Computed values

Crystal & Symmetry & Case & Theory & Remark & Result & experiment \\
\hline
orthorhombic CaSiSr & Pnma, orthorhombic & carriers: holes, per-atom: 0.1 & GGA-PBEsol & - & Tc at a hole doping level of 0.1 per atom 0.3 K; Tc (anisotropic, 0.1 holes/atom) 0.3 K; λep (hole-doped, 0.1 h⁺/atom) 0.36; electron-phonon-coupling-weighted log-average phonon energy at a hole concentration of 0.1 per atom 12.1 meV & - \\
Ca2VO3 & Immm & - & r²SCAN & - & bulk elastic modulus 123 GPa & - \\
cubic CoMn & Pm-3m, cubic & - & r²SCAN+rVV10 & - & total magnetic moment per atom 2.02 Bohr magnetons per atom & - \\
tetragonal Mg₂O₄Ti & - & - & r²SCAN+U & - & atomic volume 10.7 A^3/atom & - \\
orthorhombic Ca₂MnS₃ & Pnma, orthorhombic & - & r²SCAN+rVV10 & - & density 3.00 g/cm³; energy relative to the most stable decomposition products 84 meV/atom; E_coh 4.79 eV/atom & - \\
monoclinic Li₂Se₃Si & Cc, monoclinic & - & AMSET without the carriers' screening of phonons (r²SCAN's bands fitted to HSE06's, with spin-orbit coupling) & - & fraction of electron scattering due to polar phonons in the pure crystal at 600 K 74 %; AMSET n-type PF_best/PF_worst at 600 K and the optimal doping for the best axis 3.6; n-type PF_max at 600 K (AMSET, best axis) 10.3 μW/(cm K²); electrical conductivity at an electron concentration of 10¹⁹ cm⁻³ and 600 K (AMSET) 4 S/cm; AMSET-calculated mobility at 600 K for an electron concentration of 10¹⁹ cm⁻³ 2 cm² V⁻¹ s⁻¹ & - \\
rhombohedral Co₃Sn₂Ti₂ & R3m, rhombohedral & - & r²SCAN & the magnetic order is undecided & largest atomic magnetic moment 1.38 Bohr magnetons; spontaneous magnetization 0.00 T; abs(P(EF)) 0.00 % & - \\
calcite-type InBO3 & R-3c & - & r²SCAN & - & bulk elastic modulus 174 GPa & bulk modulus 158 GPa (synchrotron powder XRD in a diamond anvil cell at room temperature) \\
Ni3O(OH)4 & Pnma & - & r²SCAN+U & - & shear modulus 27 GPa; modulus of elasticity 61 GPa & - \\
tetragonal In₄SbSe₃ & I4/mmm, tetragonal & - & the bands' velocities (r²SCAN, with PBEsol's spin-orbit correction) & - & r2SCAN plasma frequency 5.43 eV & - \\
NbW4 & C2/m & - & Eliashberg theory (on r²SCAN's linear response, with PBEsol's spin-orbit correction) & - & electronic heat capacity coefficient calculated with r2SCAN, after any correction for spin-orbit interaction 5.03 mJ/(mol K²); superconducting transition temperature from anisotropic Eliashberg theory in r2SCAN, including any correction for spin-orbit coupling 0.0 K; λep 0.19; isotropic Eliashberg Tc (r2SCAN, SOC-corrected where applicable) 0.0 K; λ⟨ω²⟩ (r2SCAN, with any SOC correction) 91 meV²; ω_log (r2SCAN, with any SOC correction) 19.6 meV & - \\
β-NV₂ & P-31m, trigonal & - & isotropic Eliashberg theory in r²SCAN & - & superconducting Tc within the isotropic approximation to Eliashberg theory 1.1 K & - \\